First-principles data

| formula | symmetry | case | functional | remark | result | measured |
|---|---|---|---|---|---|---|
| tetragonal Hf2SnSb3 | P-4m2 | - | r²SCAN+SOC | - | mean atomic volume 24 Å³ per atom | - |
| rhombohedral AcKSe2 | R-3m | biaxial ε∥ = -1%, (0001) plane | DFT (PBEsol) | - | mean atomic volume 33 Å³ per atom | - |
| trigonal InAl2NAs2 | P3m1 | biaxial ε∥ = -1.5%, (0001) plane | DFT (PBEsol) | - | calculated Eg 0.0 eV | - |
| trigonal LaY2NO2 | P-3m1 | keeping the LaSc2NO2 lattice | DFT (PBEsol) | - | ρph(300 K) in the ab plane 9.784 μΩ-cm; ρc (phonon-limited, 300 K) 13.78 μΩ-cm; electron-phonon coupling strength λ 0.295; electron mean free path at room temperature 16.22 nm | - |
| rhombohedral KZn2BO3Br2 | R32 | - | r²SCAN+D3(BJ) | - | reciprocal of the direction-averaged inverse hole effective mass 2.084 m_e | - |
| L12 Pt3Ag | Pm-3m | -0.8% uniaxial strain along [001] | EAM (force field) | without LO-TO splitting | highest-frequency Γ mode without LO–TO splitting 189 cm-1 | - |
| tetragonal YPt3P | P4mm | biaxial ε∥ = -2%, (001) plane | HSE06 hybrid DFT | - | near-Fermi-level density of states (DOS, window half-width ≈ 0.2 eV) 0.291 states/eV per atom; strain energy 13.91 meV per atom; mean in-plane normal stress in the tension-positive convention -6.484 GPa | - |
| orthorhombic Sr2IrRuFe2Ge4 | C222 | - | r2SCAN meta-GGA | - | mean Ir–neighbor distance (4 nearest neighbors) 2.475 Å | - |
| tetragonal Fe5S4 | I4/m | - | PET-OMat-S (machine-learned potential) | without LO-TO splitting | highest-frequency Γ mode without LO–TO splitting 403 cm-1 | - |
| tetragonal RbVN2 | I-42d | - | mBJ | - | calculated Eg 1.1 eV | - |
| rhombohedral AlSe | R-3m | - | rev-vdW-DF2 | - | energy per atom referenced to the R3m structure 5.41 meV per atom | - |
| B20 NiSi | - | uniaxial [111] strain of -2.4% | HSEsol | - | mean atomic volume 11 Å³ per atom | unstrained NiSi (Pnma): volume 12.10 Å³/atom (diffraction) |
| hexagonal NiCu | P-6m2 | - | r2SCAN meta-GGA | - | intrinsic resistivity at 300 K 4 μΩ-cm | - |
| orthorhombic SrLiZn2Ga | Imm2 | - | DFT (PBEsol) | - | E_form -0.2 eV atom⁻¹ | - |
| rhombohedral ordered GaSe0.5S0.5 | R3m | biaxial ε∥ = -1%, (0001) plane | PBEsol on HSE06 bands + SOC | - | orientation-averaged electron mobility at room temperature 104.6 cm² V⁻¹ s⁻¹; average electron mobility μe parallel to the strain plane at room temperature 101.7 cm² V⁻¹ s⁻¹; electron mobility μe normal to the strain plane at room temperature 110.6 cm² V⁻¹ s⁻¹; orientation-averaged mobility of holes at room temperature 74.94 cm² V⁻¹ s⁻¹; average hole mobility in the strained plane at room temperature 23.81 cm² V⁻¹ s⁻¹; μh (300 K, perpendicular to the strained plane) 177.2 cm² V⁻¹ s⁻¹ | GaSe0.5S0.5 (alloy, P63/mmc): electron mobility 80 cm²/(V s) (1.5e+12 carriers per cm³, 295 K, Hall mobility, Hall effect) |
| tetragonal IrPt4 | I4/m | - | HSEsol | - | calculated Eg 0.0 eV | - |
| cubic ScAgZnAl | F-43m | biaxial ε∥ = +1%, (001) plane | DFT-LDA | - | mean atomic volume 16 Å³ per atom | - |
| tetragonal VSn3 | I4/mmm | - | DFT (PBEsol) | without LO-TO splitting | highest-frequency Γ mode without LO–TO splitting 140 cm-1 | - |
| tetragonal MgScGe2 | P4/mmm | - | r2SCAN meta-GGA | - | near-Fermi-level density of states (DOS, window half-width ≈ 0.2 eV) 0.436 states/eV per atom; direction-averaged Drude plasma frequency 7.034 eV; Drude plasma frequency for light polarized in the basal plane 7.628 eV; c-axis Drude plasma frequency 5.660 eV; ρ × λ (directional average) 9.388 10⁻¹⁶ Ω m²; resistivity–mean free path product in the basal plane 8.218 10⁻¹⁶ Ω m² | - |
| triclinic AlPOS3 | P1 | - | HSE06 hybrid DFT | - | calculated minimum direct band gap 4.322 eV; reciprocal of the direction-averaged inverse hole effective mass 1.487 m_e | - |
| trigonal MgCdZn4Te6 | P3m1 | - | HSE06 hybrid DFT | - | calculated Eg 1.9 eV | - |
| hexagonal Ti4N2PAs | P-6m2 | - | PBEsol+DMFT | - | highest long-lived on-site d-electron moment in the paramagnetic (PM) phase 0.069 μB; maximum short-time (τ = 0) d-shell moment 1.551 μB; quasiparticle mass renormalisation 1.161 | - |
| hexagonal ordered Mo0.75W0.25N | P-6m2 | uniaxial [11-20] strain of +1.6% | PET-OMat-S (machine-learned potential) | - | mean atomic volume 10 Å³ per atom | - |
| tetragonal ordered PbS0.5Se0.5 | I41/amd | - | SevenNet-l3i5 (machine-learned potential) | - | mean atomic volume 29 Å³ per atom | - |